{"formula": "2H-Se2V", "xc": "rVV10", "remark": "without LO-TO splitting", "ω_max(Γ) [1/cm]": 319}
{"formula": "CsSnGaF6", "sg": "P1", "xc": "SG4", "formation enthalpy [eV per atom]": -2.5}
{"formula": "orthorhombic ordered Cd0.4Hg0.6S0.6Se0.4", "sg": "Imm2", "xc": "r2SCAN+D3(BJ)", "remark": "doubtful: the gap is so narrow that the bands may be inverted", "hole eff. mass (directional harmonic avg.) [m₀]": 0.091}
{"formula": "tetragonal HfO2", "case": "under 2.5 GPa pressure", "experimental value": "HfO2 (phase not stated) at ambient pressure: smallest direct gap 5.9 eV", "xc": "M06-SX", "calculated smallest direct gap [eV]": 6.904}
{"formula": "rhombohedral AsLaSSr", "sg": "R3m", "xc": "r2SCAN+D3(BJ)-ATM", "calculated band gap [eV]": 1.0}
{"formula": "tetragonal AgGaS2", "case": "biaxial ε∥ = +1.5%, (110) plane", "experimental value": "unstrained AgGaS2 (I-42d): volume 21.30 Å³/atom (diffraction)", "xc": "r2SCAN", "average volume per atom [Å^3/atom]": 22}
{"formula": "rhombohedral ordered In0.75Al0.25As0.75Sb0.25", "sg": "R3m", "xc": "PBEsol", "lowest ω_opt(Γ) (< 0 if imaginary) [1/cm]": 30.47}
{"formula": "cristobalite-type BPO4", "sg": "I-4", "xc": "PBEsol", "remark": "without LO-TO splitting", "ω_max(Γ) [1/cm]": 1098}
{"formula": "monoclinic HfLa2O7Zr", "sg": "Cm", "case": "under 5 GPa pressure", "xc": "r2SCAN", "crystallographic density Dx [g cm⁻³]": 7.531, "nearest-neighbor distance averaged over all atoms [Å]": 2.181, "minimum distance from Hf to its nearest neighbors [Å]": 2.153, "first-shell Hf bond distance (max.) [Å]": 2.155, "volumetric strain [%]": -27.14}
{"formula": "monoclinic F8Sn2Zr", "sg": "C2/m", "xc": "LDA", "effective mass of electrons [m₀]": 1.20}
{"formula": "monoclinic AuInTe4", "sg": "C2/m", "xc": "HSE06", "average volume per atom [Å^3/atom]": 31}
{"formula": "cubic CuPd7", "sg": "Fm-3m", "xc": "PBEsol", "modulus of rigidity (Hill average) [GPa]": 58.49, "Hill-averaged Young's modulus [GPa]": 159.9, "second-order elastic constant C11 [GPa]": 246.7, "second-order elastic constant C12 [GPa]": 177.2, "second-order elastic constant C44 [GPa]": 82.87, "Poisson's ratio from the Hill-averaged bulk and shear moduli": 0.367}
{"formula": "tetragonal Al7AuCa2", "sg": "P4mm", "xc": "HSE06", "average volume per atom [Å^3/atom]": 21}
{"formula": "In4NSbPAs", "sg": "Cm", "xc": "mBEEF", "average volume per atom [Å^3/atom]": 25}
{"formula": "hexagonal As2NbZr", "sg": "P6_3mc", "xc": "WC", "calculated band gap [eV]": 0.0}
{"formula": "NaNO2", "sg": "C2", "experimental value": "NaNO2 (Imm2): optical gap 3.22 eV (77 K, optical absorption onset)", "xc": "DD-r2SCANH", "calculated band gap [eV]": 7.1}
{"formula": "monoclinic GaLi5O4", "sg": "P2/m", "xc": "MS-PBEl", "calculated smallest direct gap [eV]": 4.192}
{"formula": "orthorhombic RuSiY2", "sg": "Amm2", "xc": "PET-OMAD-S (machine-learned potential)", "average volume per atom [Å^3/atom]": 21}
{"formula": "rhombohedral ordered Ga0.4Sc0.6N", "sg": "R3m", "xc": "HSE12+SOC", "calculated smallest direct gap [eV]": 3.687}
{"formula": "NaAg2AlCl6", "sg": "R3", "xc": "PBEsol", "calculated band gap [eV]": 2.6}
{"formula": "W2TiSiC4", "sg": "P3m1", "case": "+1% biaxial strain in the (0001) plane", "xc": "r2SCAN", "near-Fermi-level density of states (DOS, window half-width ≈ 0.2 eV) [states/eV per atom]": 0.470, "strain energy per atom [meV atom⁻¹]": 2.498, "mean in-plane normal stress in the tension-positive convention [GPa]": 3.187}
{"formula": "rhombohedral C2NbV2", "sg": "R-3m", "xc": "r2SCAN", "calculated band gap [eV]": 0.0}
{"formula": "trigonal InO8ScW2", "sg": "P-3m1", "case": "under 6 GPa pressure", "xc": "HSE06", "calculated band gap [eV]": 3.3}
{"formula": "ZrSe5", "sg": "Cmcm", "case": "-0.8% uniaxial strain along [001]", "xc": "optPBE-vdW", "remark": "without LO-TO splitting", "ω_max(Γ) [1/cm]": 289}
{"formula": "hexagonal RhScTi", "sg": "P-62m", "xc": "PET-OMAD-S (machine-learned potential)", "remark": "without LO-TO splitting", "ω_max(Γ) [1/cm]": 286}
{"formula": "monoclinic BiMn2Se", "sg": "C2/m", "xc": "r2SCAN", "cell length a [Å]": 6.755, "unit-cell edge length b [Å]": 3.902, "c [Å]": 7.152, "crystallographic density Dx [g cm⁻³]": 7.384, "nearest-neighbor distance averaged over all atoms [Å]": 2.774, "mean nearest-neighbour (NN) distance of selenium for a coordination number of 6 [Å]": 2.727}
{"formula": "orthorhombic MoNb2TaW2", "sg": "Amm2", "xc": "r2SCAN+SOC", "calculated band gap [eV]": 0.0}
{"formula": "trigonal CaF6VZn", "sg": "P312", "case": "fixed SrVZnF6 cell", "xc": "HSE06", "calculated band gap [eV]": 2.8}
{"formula": "triclinic S3Se3TiZr2", "sg": "P1", "case": "fixed HfZr2Se3S3 cell", "xc": "HISS", "calculated smallest direct gap [eV]": 1.952}
{"formula": "GaAlN2", "sg": "R3m", "case": "+0.5% uniaxial strain along [11-20]", "xc": "HSE06", "calculated smallest direct gap [eV]": 3.983}
{"formula": "Sn5PbSiO8", "sg": "Imm2", "xc": "r2SCAN", "⟨ε∞⟩": 5.022, "isotropically averaged refractive index n(λ → ∞)": 2.241}
{"formula": "CsRbZn2As2", "sg": "P-3m1", "xc": "HSE06", "remark": "doubtful: it includes the strain energy of another functional's geometry", "formation enthalpy [eV per atom]": -0.5}